Calculated properties

compound & symmetry & system & method & remark & atomic volume [A^3/atom] & expt. \\
\hline
TaPd & P4/nmm & - & EAM (force field) & doubtful: it relaxed to a cell whose proportions differ from the given one's by over 8% & 17.1 & - \\
Sr2WO5 & C2/c & biaxial ε_∥ = -1.2%, (001) plane & PET-OMAD-S (machine-learned potential) & - & 14.2 & - \\
TiIrZnCu & F-43m & - & HSE06 hybrid DFT & - & 14.0 & - \\
chalcopyrite AgInSe2 & I-42d & -4.5% uniaxial strain along [110] & GGA-PBEsol & - & 26.9 & unstrained AgInSe2 (I-42d): volume 27.27 Å³/atom (diffraction) \\
KBaHgAs & F-43m & - & HSE06 hybrid DFT & - & 32.5 & - \\
Y3Au3Ag3Al2Ga & Imm2 & - & HSE03 & - & 19.7 & - \\
Cd2SeTe & P-4m2 & - & MS-PBEl & - & 32.4 & - \\
AgCuO2 & Pmmm & - & GGA-PBEsol & - & 12.5 & AgCuO2 (R-3m): volume 12.39 Å³/atom (diffraction) \\